Computed values

Experiment gives the (110) surface of NiAl (Pm-3m) a work function of 4.81 eV (CsCl structure (B2), (110) face, photoemission low-energy cutoff).
Task: estimate the DFT-LDA result for the (110) surface of B2 NiAl in Pm-3m (22.3 Å film).
Answer: workfunction 4.86 eV

Q: What does PET-OMAD-S (machine-learned potential) give for C substituting for N in TaNbN in P3m1 (1 in 9)?
A: The substitutional energy is 1.01 eV.

Q: What does HSE06@PBE give for ordered In<sub>0.25</sub>Ga<sub>0.25</sub>Al<sub>0.5</sub>P (11-20) in P3m1 (9.8 Å thick layer)?
A: The computed E<sub>g</sub>^dir is 2.408 eV.

Task: estimate the DFT (PBEsol) result for HfMn3Fe3Si6 in P2 (remark: not the ground state).
Answer: DOS within ~0.4 eV of E<sub>F</sub> 0.694 states/eV per atom, spin polarization near E<sub>F</sub> -16.72 % and highest spin magnetic moment among all atomic sites 1.486 μB

Q: What does r2SCAN meta-GGA give for AgIn in C2/m?
A: The minimum nearest-neighbour distance is 2.864 angstrom.

Task: estimate the r2SCAN meta-GGA result for IrCoCdSi (110) in P4mm (4.0 Å thick layer) (remark: doubtful: it includes the strain energy of another functional's geometry).
Answer: specific surface energy 1.56 J/m^2

Q: What does optB88-vdW give for the (11-20) surface of SrHfSbBi in R3m (4.3 Å film)?
A: The E<sub>vac</sub> − E<sub>VBM</sub> is 4.33 eV.

Q: What does DFT (PBEsol) give for TaPO5 in P4/nmm?
A: The lattice parameter a is 6.473 angstrom, the c-axis lattice parameter is 3.975 angstrom, the mass per unit volume is 5.821 g/cc, the avg. NN distance r<sub>NN</sub> is 1.620 angstrom and the mean interatomic distance between tantalum and its 6 nearest neighbouring atoms is 1.984 angstrom.

Q: What does DFT (PBE) give for Mn<sub>2</sub>SbBi (11-20) in P-6m2 (6.3 Å thick layer)?
A: The specific surface energy is 0.86 J/m^2.

Task: estimate the DFT (PBE) result for PdNiGeSi (110) in Pmm2 (9.4 Å thick layer).
Answer: workfunction 4.66 eV

Q: What does HSE06@PBE give for AgP2 in P21/c?
A: The computed VBM–CBM gap is 1.26 eV.

Q: What does DFT-LDA give for ordered Ga<sub>0.5</sub>Al<sub>0.5</sub>Te in P3m1?
A: The average electron effective mass is 0.28 m_0.

Task: estimate the LAK result for Hf substituting for Ta in AlB2-type TaB2 in P6/mmm (under +0.75% of biaxial strain in the (0001) plane, 1 in 8).
Answer: DOS within ~0.4 eV of E<sub>F</sub> 0.302 states/eV per atom

Q: What does PBE+D3(BJ) give for substitutional As on the S site (site 2 of 3) in ordered WS<sub>1.5</sub>Se<sub>0.5</sub> in P-3m1 (4.17% As doping)?
A: The lattice parameter a is 3.193 angstrom, the c-axis lattice parameter is 24.47 angstrom, the mean distance between the dopant and its 3 nearest neighbours is 2.535 angstrom and the ΔV/V (per-atom volumes) is -0.049 %.

Q: What does GFN1-xTB (tight binding) give for ordered GaP<sub>0.5</sub>Sb<sub>0.25</sub>As<sub>0.25</sub> in I-4?
A: The V/N is 24.3 Å^3/atom.

Q: What does MACE-MPA-0+D3(BJ) (machine-learned potential) give for In<sub>8</sub>Ga<sub>2</sub>PNAs<sub>8</sub> in C2?
A: The shear modulus (VRH average) is 21.84 GPa, the VRH Young's modulus is 58.73 GPa, the highest Γ-point phonon frequency of the simulation cell is 420.1 cm^-1 and the mixing energy relative to In<sub>4</sub>GaPAs<sub>4</sub> and In<sub>4</sub>GaNAs<sub>4</sub> in the Imm2 structure is -8.221 meV/atom.